Computed values

LDA predicts that SrPdBr6 in R-3 (+2% [1-100] uniaxial strain) has a calculated minimum direct band gap of 0.652 eV.
HSE06+D3(BJ) predicts that BiSF in P63mc (on the lattice of BiSeF) has a calculated minimum direct band gap of 2.685 eV and a hole effective mass (harmonic mean over directions) of 0.744 m0.
M06-SX predicts that SiSe2 in P-3m1 (ε_biax = +2.25% in the (0001) plane, all other strains zero) has a calculated minimum direct band gap of 2.015 eV and a hole effective mass (harmonic mean over directions) of 0.370 m0.
MS0 predicts that MgInCl5 in Immm has a calculated minimum direct band gap of 2.740 eV.
Experiment gives Cd0.5Zn0.5S0.5Se0.5 (wurtzite, P63mc) a band gap of 2.45 eV (film, 300 K, optical transmission). HSE gives CdZnSSe in R3m (shear strain of +2.25% between the [1-100] and [0001] directions) a calculated minimum direct band gap of 1.796 eV.
DSH gives RbSbF4 in C2 a calculated minimum direct band gap of 8.094 eV.
HSE gives HfSnO4 in P4/nmm a calculated minimum direct band gap of 2.809 eV.
HSE gives PbSrPBr in R3m a calculated minimum direct band gap of 1.992 eV.
HSE06+D3 gives C10H15N3O8 in P1 a calculated minimum direct band gap of 5.927 eV.
Measurements on CdSnP2 (chalcopyrite, I-42d) find a band gap of 1.16 eV (300 K, direct, undoped). B3LYP gives CdSnP2 chalcopyrite (shear strain of +3.6% between the [110] and [001] directions) a calculated minimum direct band gap of 1.320 eV.
In the lab, unstrained MgCu2SiS4 (orthorhombic, Pmn21) shows a band gap of 3.2 eV. TASK predicts that MgCu2SiS4 in Pmn2_1 ((100) in-plane biaxial strain of -0.75%) has a calculated minimum direct band gap of 3.099 eV.
sX-LDA predicts that B6As5Sb in Pm has a calculated minimum direct band gap of 1.345 eV and a hole effective mass (harmonic mean over directions) of 0.247 m0.
Experimentally, Sr3Al2O6 (Pa-3) has a band gap of 6.3 eV. LAK gives Sr3Al2O6 in I4/mmm a calculated minimum direct band gap of 2.894 eV.
GLLB-SC gives C7H10O5 in P2_1 (under an applied pressure of 1.5 GPa) a calculated minimum direct band gap of 7.143 eV.
As measured, SrCu2SiS4 (P31) has a smallest direct gap of 3.4 eV (powder, diffuse reflectance). LDA gives SrCu2SiS4 in I-42m a calculated minimum direct band gap of 1.215 eV.
HISS gives C4H7I2NS2 in Cc (at 2.5 GPa) a calculated minimum direct band gap of 3.657 eV.